Compound & Space group & System & experiment & Method & Remark & Result \\
\hline
rhombohedral Ta5TiGe3 & R3 & (0001)-plane biaxial strain: +1.6%, cell clamped out of plane & - & HISS & - & theoretical band gap 0.00 eV \\
tetragonal iodine (I) & I4/mmm & - & I (Cmce): band gap = 1.3 eV & HSE06 & - & theoretical band gap 0.00 eV \\
triclinic C16H14IN3S2 & P1 & - & - & r2SCAN+rVV10 & - & mean electron mass 3.58 electron masses \\
double perovskite strontium aluminum tantalate & Fm-3m & +1.5% (110) biaxial strain & - & r2SCAN0 & - & onset of strong absorption (10 per μm) 6.824 eV; reflectance at 589 nm 9.967 %; refractive index at 589 nm 1.923; extinction coefficient at 589 nm 0.000; refractive index at 193 nm 2.438; extinction coefficient at 193 nm 0.022 \\
monoclinic chromium ditelluride (CrTe2) & C2/m & up-up-down spin configuration & - & r2SCAN & - & density of states within about 0.4 eV of the Fermi level 0.486 states/eV per atom; spin polarisation near the Fermi level 10.71 %; largest spin moment on one atom 2.759 μB \\
Mg2Cd6S7Se & P3m1 & - & - & PBEsol & - & volume 24.7 Å³ per atom \\
LuVPO & Pmma & - & - & HSE06 & - & volume 17.2 Å³ per atom \\
triclinic Sb4As2SeS2 & P-1 & P-1-type ordering & - & PBEsol & - & energy relative to the C2/m order -2.239 meV/atom \\
trigonal HfLi2Br6 & P-31m & - & - & r2SCAN+D3(BJ) & - & lowest optical phonon at the zone centre (negative if imaginary) 62.75 cm⁻¹ \\
hexagonal potassium aluminate (KAlO2) & P6_3/mmc & - & KAlO2 (Pbca): formation enthalpy = -1141 kJ/mol (298 K) & PBEsol & - & energy of formation -2.44 eV per atom \\
tetragonal NiCs3O2 & P4_2/mnm & - & - & mBEEF & - & net moment 0.17 μB per atom \\
cubic PbLiBr3 & Pm-3m & - & - & r2SCAN & doubtful & mean electron mass 0.22 electron masses \\
CdCr2GeO6 & R3 & - & - & PBEsol+U & doubtful & hole mass (harmonic mean over directions) 4.448 m_e \\
trigonal Cu2Mg2Ba3As4 & P-3m1 & - & - & vdW-DF-C09 & - & theoretical smallest direct gap 0.638 eV \\
Mg2SnCdTe4 & C2/m & - & - & PET-MAD-S 1.6 (machine-learned potential) & - & bulk modulus 46 GPa \\
monoclinic SnAuNi4 & C2/m & - & - & SevenNet-0 (machine-learned potential) & - & energy of formation -0.06 eV per atom \\
tetragonal magnesium acetylide (MgC2) & P4_2/mnm & +0.8% (001) biaxial strain & - & HSE06 & - & theoretical band gap 3.81 eV \\
tetragonal CoNbNO & P4/nmm & - & - & HSE06 & - & volume 9.1 Å³ per atom \\
monoclinic GaIn3PdSr & Cm & ε = -1.5% along [010], all other strain components zero & - & optB88-vdW & - & density of states within about 0.4 eV of the Fermi level 0.397 states/eV per atom \\
trigonal CrRbS2O8 & P-3 & applied [0001]–[1-100] shear of +1.2% & - & HSE06 & doubtful & hole mass (harmonic mean over directions) 5.828 m_e \\
tetragonal TaNbGe & P4/nmm & - & - & r2SCAN & - & reflectance at 589 nm 49.07 %; refractive index at 589 nm 3.926; refractive index at 193 nm 2.174; extinction coefficient at 193 nm 2.050 \\
tetragonal GaZr4B & P4/mcc & P = 2.5 GPa & - & r2SCAN & - & density of states within about 0.4 eV of the Fermi level 0.963 states/eV per atom \\
rhombohedral Ag3GeF7 & R3m & ε = +3% along [11-20], all other strain components zero & - & r2SCAN & - & mean electron mass 0.47 electron masses \\
rhombohedral Ir3PdGeSi3 & R3 & - & - & r2SCAN & - & energy of formation -0.42 eV per atom \\
monoclinic C10H6In2F4N4 & C2/m & - & - & LDA & - & theoretical smallest direct gap 3.062 eV \\
Ba2RuFeSe6 & Fm-3m & - & - & HSE06 & - & density of states within about 0.2 eV of the Fermi level 0.262 states/eV per atom; spin polarisation near the Fermi level -65.89 %; largest spin moment on one atom 3.624 μB \\
B3N2Sb & Fmm2 & - & - & vdW-DF & - & density of states within about 0.2 eV of the Fermi level 0.166 states/eV per atom \\
Au8Ba2Bi3As & Pm & - & - & vdW-DF3-opt2 & doubtful: it includes the strain energy of another functional's geometry & energy of formation -0.27 eV per atom \\
cubic GaRu3 & Pm-3m & lattice parameters set to Fe3Ga values & - & r2SCAN & - & elastic constant C44 151.8 GPa; Poisson's ratio (Hill average) 0.402; longitudinal speed of sound in a polycrystal 6.853 km/s; transverse speed of sound in a polycrystal 2.775 km/s; elastic Debye temperature 408.0 K \\
monoclinic GaInZn2MgO6 & Pm & - & - & r2SCAN & - & volume 11.9 Å³ per atom \\
L10 FePt & P4/mmm & - & volume = 13.70 Å³/atom (diffraction) & PBEsol & not the ground state & volume 13.3 Å³ per atom \\
monoclinic P3AsS6 & P2_1/m & - & - & rev-vdW-DF2 & - & hole mass (harmonic mean over directions) 0.465 m_e \\